First-principles data

NbW2PdSi5 (Cm), on the lattice of NbW2GeSi5 / rev-vdW-DF2 / calculated band gap: 0.00 eV
Li1 O3 Ta1 (Cmcm) / PBE / lattice constant a: 6.676 Å / lattice constant b: 7.611 Å / lattice constant c: 5.670 Å / density: 5.438 g/cm³ / mean distance to the nearest neighbour: 1.915 Å [measured: Li1 O3 Ta1 (3m, R3c): density 7.45 g/cm³ (single crystal)]
ordered AlSe0.5S0.5 (P63mc) / PET-MAD-S 1.6+D3(BJ) (machine-learned potential) / elastic constant C44: 7.81 GPa / Poisson's ratio (Hill average): 0.261
TaAl (Pm-3m) / LAK (remark: doubtful: it includes the strain energy of another functional's geometry) / energy of formation: 0.06 eV per atom [measured: TaAl (phase not stated): formation enthalpy -19.2 kcal/mol (298 K)]
F3 Y1 (Pm-3m), starting from the Pm-3m structure / PBEsol / volume: 20.3 Å³ per atom [measured: F3 Y1 (Pnma): volume 11.95 Å³/atom (diffraction)]
CdHgSTe (P3m1), -1% biaxial strain in the (0001) plane / PW91 (remark: without LO-TO splitting) / top optical phonon: 250 cm⁻¹
BiScAl2O6 (R3) / PBE / mean electron mass: 0.58 electron masses
ordered In0.5Al1.5O3 (R-3) / PBEsol / mean electron mass: 0.37 electron masses
ordered KCl0.2Br0.8 (I4/mmm) / PBEsol+D3 / elastic Debye temperature: 178.9 K [measured: KCl0.2Br0.8 (alloy, Fm-3m): Debye temperature 180 K (single crystal, calorimetric, specific heats)]
As1 Bi1 O4 (I41/a) / HSE06@PBE / calculated smallest direct gap: 4.324 eV
Br2 Ni1 (P42/mnm), in the unit cell of CrBr2 / rev-vdW-DF2 (remark: without LO-TO splitting) / top optical phonon: 205 cm⁻¹
Sn3P4 (P63/m) / PET-MAD-S 1.6 (machine-learned potential) / elastic constant C44: 16.19 GPa
Mo3NbSe8 (Pmm2) / PBE+D3(BJ) (remark: doubtful) / density of states within about 0.4 eV of the Fermi level: 0.279 states/eV per atom
Ag1 Cl2 K1 (P-3m1) / SCAN / mean electron mass: 0.39 electron masses
MnSbO4 (C2221) / r2SCAN / largest spin moment on one atom: 3.800 μB
ordered Ga0.4Al0.6As0.8Sb0.2 (R3m), biaxial ε_∥ = +2.4%, (10-10) plane / PBE / energy relative to the unstrained cell: 10.35 meV/atom / mean in-plane stress, positive in tension: 2.748 GPa
Al2 Fe1 La3 O9 (Cmmm) / r2SCAN / calculated band gap: 0.00 eV
Ni3 Zn1 (Pm-3m), in the unit cell of Ni3Si / PBEsol / elastic constant C12: 224.8 GPa / elastic constant C44: 144.5 GPa / largest spin moment on one atom: 0.432 μB / Poisson's ratio (Hill average): 0.345 / longitudinal speed of sound in a polycrystal: 6.173 km/s / transverse speed of sound in a polycrystal: 3.006 km/s
Eu1 Ga4 (I4/mmm) / LDA (VWN) / net moment: 1.38 μB per atom [measured: saturation moment per atom 1.38 μB (single crystal, in a saturating field, saturation magnetization)]
fluorite-type SrCl2 (Fm-3m), +2% biaxial strain in the (001) plane, other dimensions held / HSE06+D3(BJ)-ATM / calculated smallest direct gap: 6.740 eV [measured: unstrained SrCl2 (Fm-3m): band gap 7.5 eV]
Na3 O4 Sb1 (P-43n), biaxial ε_∥ = -1%, (111) plane / HSE06@PBE / calculated band gap: 4.09 eV
Nb2C (Pnma), +1.5% biaxial strain in the (001) plane / PET-OMAD-S (machine-learned potential) / energy relative to the unstrained cell: 7.067 meV/atom / mean in-plane stress, positive in tension: 5.430 GPa
IrO2 (P42/mnm), -3% uniaxial strain along [001] / revTPSS / density of states within about 0.2 eV of the Fermi level: 0.471 states/eV per atom
In1 O3 Sc1 (P63/mmc), biaxial ε_∥ = +0.5%, (0001) plane / PBEsol / lattice constant a: 3.442 Å / lattice constant c: 12.46 Å / density: 5.396 g/cm³ / mean distance to the nearest neighbour: 2.082 Å / shortest distance from In to its first shell of neighbours: 2.230 Å / longest distance from In to its first shell of neighbours: 2.230 Å
Sn2HfGeSi2N8 (Pm) / LDA / calculated smallest direct gap: 1.653 eV
ordered Si0.5Ge0.25Sn0.25 (P-4m2), biaxial ε_∥ = +1.2%, (001) plane / GFN1-xTB (tight binding) / energy relative to the unstrained cell: 2.001 meV/atom / mean in-plane stress, positive in tension: 1.060 GPa
B5 C1 Hf2 Zr4 (P3m1), -3% uniaxial deformation along [0001], cell otherwise fixed / PBEsol / density of states within about 0.4 eV of the Fermi level: 0.492 states/eV per atom / energy relative to the unstrained cell: 11.61 meV/atom / uniaxial stress, positive in tension: -8.592 GPa
TiGeO4 (Cmmm), on the lattice of SnGeO4 / PBE (remark: without LO-TO splitting) / top optical phonon: 680 cm⁻¹
YTaSe4 (C2/c) / LDA / energy of formation: -1.16 eV per atom
anatase (TiO2), biaxial ε_∥ = -1.5%, (100) plane / GFN1-xTB (tight binding) / energy relative to the unstrained cell: 1.861 meV/atom / mean in-plane stress, positive in tension: -2.103 GPa
MnZnO2 (P3m1), spins ferromagnetic / r2SCAN / density of states within about 0.4 eV of the Fermi level: 0.045 states/eV per atom / spin polarisation near the Fermi level: 76.53 % / largest spin moment on one atom: 4.006 μB
As1 K3 (P63/mmc) / LDA (remark: doubtful: the gap is so narrow that the bands may be crossed or inverted) / calculated band gap: 0.06 eV